Formula	Space group	System	Functional	Volume [Å³/atom]	experimental value
BiSbTe3	R3m, #160	-	GGA-PBEsol	31.3	-
Ti2PbBaO6	Pmm2, #25	-	MACE-MPA-0 (machine-learned potential)	14.1	-
Ti3ZrSi3Ge	Pm, #6	-	GGA-PBE	16.1	-
SrRuO3 (monostrontium ruthenate)	Cmcm, #63	at 5 gigapascals	PET-OMAD-S (machine-learned potential)	11.5	SrRuO3 (Pnma) at ambient pressure: volume = 12.08 Å³/atom (diffraction)
Ga2In2PAs3	Pm, #6	-	PET-OMat-S (machine-learned potential)	25.8	-
InBr3	R-3c	-	r²SCAN	29.8	InBr3 (C2/m): volume = 30.33 Å³/atom (diffraction)
2H-tungsten(IV) selenide	P6_3/mmc, #194	-1% (0001) biaxial strain	PBE+D3(BJ)	19.6	unstrained WSe2 (P63/mmc): volume = 20.26 Å³/atom (diffraction)
face-centered cubic gold	-	-	r²SCAN	17.6	volume = 16.96 Å³/atom (diffraction)